RuCo5 in P-3m1, ε_biax = -3.6% in the (0001) plane
functional: DFT (PBE)
calculated band gap: 0.0 eV

AlGa2N3 in Cmc21, uniaxial strain ∥ [010]: +3.6%, transverse dimensions constant
functional: DFT (PBEsol)
mean distance to the nearest neighbour: 1.929 Å
shortest distance from N to its first shell of neighbours: 1.909 Å
longest distance from N to its first shell of neighbours: 1.982 Å

Ta2NbVO10 in Pm, ε_[001] = -0.75%, uniaxial
functional: HSEsol
calculated smallest direct gap: 3.140 eV

wurtzite ZnS in P63mc
functional: DFT (PBEsol)
bulk modulus: 79 GPa
experiment: bulk modulus 76 GPa (single crystal)

ZrCl, sheet, -0.8% biaxial strain in its plane
functional: DFT (PBEsol)
work function: 3.9 eV

InS in P-6m2, ε_biax = +1.5% in the (0001) plane
functional: PBE+D3(BJ)
volume: 26 Å³/atom
experiment: unstrained InS (Pnnm): volume 23.29 Å³/atom (diffraction)

Ni2SeS in P-6m2, +5.4% [1-100]/[0001] shear strain
functional: DFT-LDA
remark: doubtful: the average over energy may be far from the value at the Fermi level itself, and can even change the other way
density of states within about 0.2 eV of the Fermi level: 0.590 states/eV per atom

alpha-LiAlO2, ε_biax = -1% in the (0001) plane
functional: DFT (PBE)
strain normal to the (0001) plane: 0.217 %

ThCo2Sn2 in P4/nmm, spin-paired calculation
functional: DFT (PBEsol)
lattice constant a: 4.353 Å
lattice constant c: 10.01 Å
density: 10.28 g/cm³
mean distance to the nearest neighbour: 2.634 Å

MgZn4O5 in I-4m2
functional: DFT (PBE)
hole mass (harmonic mean over directions): 0.600 m_e

BaAg2Ga in R-3m, ε_biax = +1% in the (0001) plane
functional: DFT-LDA
density of states within about 0.2 eV of the Fermi level: 0.556 states/eV per atom

TiAl in P-6m2
functional: DFT (PBE)
remark: doubtful
magnetic moment: 0.2 μB/atom